Within HSE06+D3(BJ), C2N4O4Se3 (space group C2/c, monoclinic) is found to have an electron effective mass m* of 2.00 m_0.

Al4S4SeTe (space group C2/m, monoclinic) (at the lattice parameters of Ga4S4SeTe) was studied in WC, where its calculated electronic band gap equals 0.00 eV.

Within LDA, PuSi (space group Pm-3m, cubic) is found to have a net magnetic moment μ of 2.60 Bohr magnetons per atom. When PuSi (Pnma) is measured, the saturation moment per atom is 0.165 μB (saturation magnetisation).

Within rev-vdW-DF2, GeSiC (space group P-3m1) is found to have a mean atomic volume of 15.0 Å3/atom.

Within r²SCAN, VS2 (space group P42/mnm) (+3.38% shear strain between [001] and [110]) is found to have a mean nearest-neighbor separation of 2.284 Å, a distance from sulfur to the closest atom in its first coordination shell of 2.276 Å and a first-shell S bond distance (max.) of 2.394 Å.

Lu2O (space group P-3m1) was studied in GGA-PBEsol, where its mean atomic volume equals 18.0 Å3/atom.

TiPt2Se3Te3 (space group P31m) (+1.2% biaxial strain in the (0001) plane) was studied in LDA, where its DOS within ~0.2 eV of EF equals 0.180 states/eV per atom.

Within r²SCAN, Cu2As2O7 (space group C2/m) (+0.8% uniaxial strain along [001]) is found to have an a-axis lattice constant of 7.169 Å, a cell length b of 8.237 Å, a length of lattice vector c of 4.947 Å, a density of 4.745 g/cm^3, a mean nearest-neighbor separation of 1.729 Å and a distance from copper to the closest atom in its first coordination shell of 1.917 Å. In the lab, unstrained Cu2As2O7 (monoclinic) shows a density of 4.67 g/cm³.

ZrW2CrC4 (space group R3m, rhombohedral) was studied in MACE-MPA-0 (machine-learned potential) (remark: without LO-TO splitting), where its highest optical phonon frequency at Γ equals 578 1/cm.

Within r²SCAN, Ca2Au2Cu3 (space group C2/m, monoclinic) (+2.4% axial strain in the [001] direction) is found to have an a-axis lattice constant of 10.04 Å, a cell length b of 4.353 Å, a length of lattice vector c of 6.570 Å, a density of 8.300 g/cm^3, a mean nearest-neighbor separation of 2.688 Å and a distance from copper to the closest atom in its first coordination shell of 2.532 Å.

TaFe2 (space group Fd-3m, cubic) was studied in BLYP, where its DOS within ~0.2 eV of EF equals 1.234 states/eV per atom, its degree of spin polarisation around EF equals -29.88 % and its largest on-site spin moment equals 1.577 Bohr magnetons.

Ge2H6Cl5SeTa (space group Cmc21, orthorhombic) was studied in r2SCAN+D3(BJ), where its calculated electronic band gap equals 2.77 eV.

Within BEEF-vdW, Mn2IrCo2PdGa2 (space group Fmm2, orthorhombic) is found to have a DOS within ~0.4 eV of EF of 0.479 states/eV per atom, a degree of spin polarisation around EF of 23.84 % and a largest on-site spin moment of 3.496 Bohr magnetons.

Ca2Ni3CuGaSi (space group P3m1, trigonal) was studied in HSE06, where its formation energy per atom equals -0.40 eV atom⁻¹.

VClBr3 (space group Pmn21, orthorhombic) (under an applied pressure of 1.5 GPa) was studied in r2SCAN+D3(BJ), where its mean atomic volume equals 28.5 Å3/atom.

NaRhS2 (space group P-3m1, trigonal) was studied in GGA-PBEsol (remark: without LO-TO splitting), where its highest optical phonon frequency at Γ equals 327 1/cm.

Hf2Zr2CN3 (space group P3m1, trigonal) (under an applied pressure of 4.5 GPa) was studied in r²SCAN, where its a-axis lattice constant equals 3.166 Å, its length of lattice vector c equals 10.92 Å, its density equals 10.40 g/cm^3, its mean nearest-neighbor separation equals 2.259 Å, its distance from zirconium to the closest atom in its first coordination shell equals 2.263 Å and its first-shell Zr bond distance (max.) equals 2.333 Å.

RbCuC2 (space group P4/mmm, tetragonal) was studied in PET-MAD-S 1.6+D3(BJ) (machine-learned potential), where its VRH shear modulus G equals 17.22 GPa, its E_VRH equals 44.19 GPa, its elastic modulus C11 equals 31.46 GPa, its elastic modulus C12 equals 20.10 GPa, its elastic modulus C13 equals -9.06 GPa and its elastic modulus C33 equals 340.2 GPa.

Mn2Rh5Cu (space group I4/mmm, tetragonal) (under an applied pressure of 12 GPa) was studied in GGA-PBEsol (remark: not the ground state), where its net magnetic moment μ equals 0.00 Bohr magnetons per atom.

Ge3Si3N8 (space group R3) (+0.75% biaxial strain in the (0001) plane) was studied in DD-r2SCANH, where its calculated electronic band gap equals 5.01 eV.

Within r²SCAN, Ti3Sn (space group Pm-3m, cubic) is found to have a bulk modulus B0 of 121 GPa.

TaCo4Au (space group F-43m, cubic) (FM spin arrangement) was studied in WC (remark: doubtful: it includes the strain energy of another functional's geometry), where its formation energy per atom equals -0.12 eV atom⁻¹.

Within GGA-PBEsol, scheelite-type SrMoO4 (space group I41/a, tetragonal) (under an applied pressure of 8 GPa) is found to have a calculated lowest direct band-gap energy E_dir of 3.702 eV.

Within GGA-PBEsol, tetragonal MoO2 (ε_biax = -1.5% in the (110) plane) (remark: doubtful) is found to have an energy difference ΔE with respect to the unstrained lattice of 6.851 meV per atom and an average of the two in-plane principal stresses (tension taken as positive) of 0.294 GPa.

YTiAu6 (space group P1, triclinic) (P1 chemical order, 50% hetero-pairs) was studied in HSE06 (remark: doubtful: it includes the strain energy of another functional's geometry), where its formation energy per atom equals -0.50 eV atom⁻¹.

Within AM05, Fe2ZrGe2 (space group I4/mmm, tetragonal) (at the lattice parameters of Fe2ZrSi2) is found to have a DOS within ~0.2 eV of EF of 0.787 states/eV per atom.

Within rev-vdW-DF2, Sn2HfF8 (space group C2/m, monoclinic) (ε_biax = -1.5% in the (001) plane) is found to have an a-axis lattice constant of 10.07 Å, a cell length b of 7.508 Å, a length of lattice vector c of 5.156 Å, a density of 5.069 g/cm^3, a mean nearest-neighbor separation of 2.063 Å and a distance from hafnium to the closest atom in its first coordination shell of 1.997 Å.

Within OFR2, MoCo3Si4 (space group R3) (remark: doubtful: it includes the strain energy of another functional's geometry) is found to have a formation energy per atom of -0.38 eV atom⁻¹.

C7H8N4S (space group P21, monoclinic) was studied in DD-RSH-CAM, where its calculated lowest direct band-gap energy E_dir equals 5.416 eV.

CaGaGe (space group P63/mmc, hexagonal) was studied in SevenNet-l3i5 (machine-learned potential), where its formation energy per atom equals -0.53 eV atom⁻¹.

PtCd7 (space group Fm-3m, cubic) was studied in r²SCAN, where its DOS within ~0.2 eV of EF equals 0.278 states/eV per atom.

CCl3F3Si (space group C2/m, monoclinic) (+0.8% axial strain in the [100] direction) was studied in r2SCAN0, where its calculated lowest direct band-gap energy E_dir equals 9.061 eV.